Simulation summary

r²SCAN gives ZnPbHg2S2Te2 [P3m1] (2 + 2 superlattice) an E_form of -0.3 eV/atom.
PBE+rVV10L predicts that a two-dimensional crystal of PtSe2 (2L, θ = 180°, Se atop Se) has a theoretical E_gap of 0.8 eV.
PBE gives Fe2Co2PdPtNi2 [Pmmm] (2 + 2 superlattice) (remark: doubtful: it includes the strain energy of another functional's geometry) an E_form of -0.1 eV/atom.
LDA gives α-BeCl2 an atomic volume of 20 Å3/atom. Measurements on it find a volume of 22.58 Å³/atom (diffraction).
AM05 predicts that Fe2CoNiB4 [Pm] (1/1 SL) (remark: doubtful: the average over energy may be far from the value at the Fermi level itself, and can even change the other way) has a spin polarization P close to the Fermi level of -39.23 %.
MACE-MPA-0 (machine-learned potential) gives WMoCo3Ni3 [P-6m2] (1/1 SL) an E_form of -0.1 eV/atom.
WC gives Ni an electronic density of states near the Fermi level (within about 0.4 eV) of 1.582 states/eV per atom, a spin polarization P close to the Fermi level of -65.28 %, a largest single-site spin moment (m_max) of 0.653 μ_B, a free-carrier plasma energy averaged over all directions of 7.004 eV and a direction-averaged ρλ of 4.079 10⁻¹⁶ Ω m². Experimentally, it has an ordered moment of 0.6 μB (fcc, for Ni, 0 K, neutron diffraction) and a plasma energy of 4.88 eV (Drude fit by eye to infrared optical constants). Experimentally, Ni (Fm-3m) has a product of resistivity and mean free path of 18.3 10⁻¹⁶ Ω m² (film, 295 K, by Fuchs' model, Fuchs-Sondheimer fit of resistivity against thickness).
LDA gives a two-dimensional crystal of BN (parallel-stacked bilayer, N on top of N) a CBM depth below vacuum of 2.0 eV.
PBE+D3(BJ) predicts that a sheet of MnBi2Te4 (two layers, turned 180°, Te over Te) has a magnetization M of 0.7 μ_B/atom.
PBEsol gives In2IBr [Amm2] (3/3 SL) an atomic volume of 33 Å3/atom.
r²SCAN predicts that Li6O2BrCl [P4/mmm] (2/2 SL) has an E_form of -2.0 eV/atom.
PBE+D3(BJ) gives a sheet of CuI (two layers, turned 180°, I over I) an ionisation energy of 4.7 eV.
HSE06@PBE predicts that a two-dimensional crystal of MoTe2 (parallel-stacked bilayer, Te on top of Te) has an ionisation energy of 4.9 eV.
PET-OMat-S (machine-learned potential) predicts that TmFe2Ge2 [I4/mmm] (remark: doubtful: it relaxed to a cell whose proportions differ from the given one's by over 8%) has an atomic volume of 16 Å3/atom.
PBEsol gives Pb2HfTiN4 [Cm] (1 + 1 superlattice) a S-wave velocity of the polycrystalline material of 2.027 km s⁻¹ and a Debye temperature derived from elastic moduli of 264.5 K.
PBEsol gives In2Al2AsSb3 [Pmm2] (remark: doubtful: it includes the strain energy of another functional's geometry) an E_form of -0.1 eV/atom.
PBE+D3(BJ) gives a two-dimensional crystal of InSe (double layer, 180° relative rotation, Se facing a hollow of the other layer) an interlayer binding energy of the bilayer of 0.306 J/m².
Stillinger-Weber (force field) predicts that Cd3ZnS2TeSe [Pm] (3/3 SL) has an atomic volume of 26 Å3/atom.
PBEsol gives InAlNSb [P3m1] an electronic density of states near the Fermi level (within about 0.4 eV) of 0.236 states/eV per atom.
PBEsol predicts that AlGaN2 [P3m1] (2/2 SL) has a theoretical E_gap of 2.6 eV.
PBEsol gives ZrN [P6_3/mmc] an electronic density of states near the Fermi level (within about 0.4 eV) of 0.262 states/eV per atom.
PBEsol predicts that Cs2WBr6 [Fm-3m] has an E_form of -1.2 eV/atom. Experiment gives Cs2WBr6 (Fm-3m) a formation enthalpy of -1132 kJ/mol (single crystal, 298 K).
PET-OMAD-S (machine-learned potential) predicts that Cs2CdPbCl6 [Fm-3m] has an atomic volume of 32 Å3/atom.
BLYP predicts that CdMgO2 [P-4m2] has an electron band mass of 0.24 mₑ.
PBE+D3(BJ) predicts that a sheet of WS2 has a CBM depth below vacuum of 3.7 eV.
PBEsol predicts that Ge2NbSiC2Sn2 [P3m1] (2/2 SL) has an E_form of 0.5 eV/atom.
MS2 predicts that V4C2AsP [P-6m2] (1/1 SL) (remark: doubtful: it includes the strain energy of another functional's geometry) has an E_form of -0.6 eV/atom.
rev-vdW-DF2 gives a sheet of CdSiSeTe2 (remark: doubtful) a WF of 4.8 eV.
r2SCAN+D4 gives a two-dimensional crystal of BiSbTe3 (parallel-stacked bilayer, Te on top of Te) (remark: doubtful) an ionisation energy of 5.0 eV.
PBEsol gives Nb2GaC MAX phase (remark: doubtful: it includes the strain energy of another functional's geometry) an E_form of -0.6 eV/atom.
PET-OMAD-S (machine-learned potential) gives InAlN2 [P3m1] an E_form of -0.6 eV/atom.
PBE predicts that BiScO3 [P6_3/mmc] has a directionally averaged hole effective mass (harmonic mean) of 1.591 mₑ.